DFT results

| compound | space group | expt. | theory | result |
|---|---|---|---|---|
| Cl3Sn | P31c | - | r2SCAN+rVV10 | formation enthalpy -1.20 eV/atom |
| InNSc2 | P6_3/mmc | - | DFT-PBEsol | formation enthalpy -1.29 eV/atom |
| O3RbTe | Fm-3m | - | DFT-HSE06 | calculated band-gap energy 0.65 eV |
| Re3SnAs6 | Cmce | - | r2SCANh | formation enthalpy -0.13 eV/atom |
| GeO2 | P-31m | GeO2 (rutile-type, P42/mnm): highest zone-centre phonon 873 cm⁻¹ (300 K, micro-Raman spectroscopy) | PBEsol, harmonic | PBEsol frequency of the lowest zone-center optical mode (imaginary given as negative) 146 cm-1; highest zone-centre vibrational frequency in PBEsol neglecting LO–TO splitting 723 cm-1; PBEsol-calculated frequency of the lowest-lying cell-doubling phonon (negative for an unstable mode) 128 cm-1; most negative phonon frequency (PBEsol, 0 if no imaginary modes) 0 cm-1; PBEsol highest phonon frequency ω_max 764 cm-1; average phonon wavenumber in GGA-PBEsol 428 cm-1 |
| NaTl-type LiZn | - | - | DFT-r2SCAN | formation enthalpy -0.21 eV/atom |
| Cu4HgTe4 | Immm | - | r2SCAN+rVV10, for the best-conducting or the mean polarisation | lowest plasmon energy (best-conducting or mean polarization) 15.63 eV |
| Hg4Ir | Im-3m | - | DFT-r2SCAN | total magnetic moment per atom 0.00 μ_B/atom |
| CaTiN2 | Pmmn | - | DFT-HSE06 | calculated band-gap energy 1.92 eV |
| orthorhombic Bi2Se3 | Pnma | Bi2Se3 (R-3m): electronic permittivity 29 (in the basal plane, 298 K, free-carrier (Drude) part separated, infrared reflectance oscillator fit) | DFT-r2SCAN | optical dielectric constant 15.19 |
| SbNTeO7 | C2 | - | DFT-r2SCAN | volume 14.5 Å3/atom |
| INaO3 | Pnma | - | r2SCAN+rVV10 | pressure coefficient of the mean refractive index 24.60 10⁻³ per GPa; maximum stress-optic constant C 44.89 per TPa; maximum M2 (longitudinal acoustic mode) 92.4 10⁻¹⁵ s³/kg; largest Brillouin scattering figure of merit n⁷p²/ρv 523.8 10⁻⁹ m² s/kg |
| Al2SrTl2 | I4/mmm | - | r2SCAN+rVV10 | mass per unit volume 7.01 g/cm³; cohesive energy of the solid 2.95 eV/atom; electronic DOS g(EF) 0.306 per eV per atom |
| rhombohedral CoLaO3 | - | CoLaO3 (phase not stated): saturation moment per atom 0.14 μB (epitaxial film under tensile strain) | DFT-r2SCAN | total magnetic moment per atom 0.00 μ_B/atom |
| rock-salt ZrB | Fm-3m | - | DFT-PBEsol | PBEsol orientation-averaged coefficient of linear thermal expansion α at 300 K in the full quasiharmonic approximation 5.9 ppm/°C; fraction of the positive thermal expansion canceled by negative-Grüneisen modes at 300 K (PBEsol) 0.0 % |
| Ba3InSb3 | C2/m | - | BEEF-vdW | formation enthalpy -0.89 eV/atom |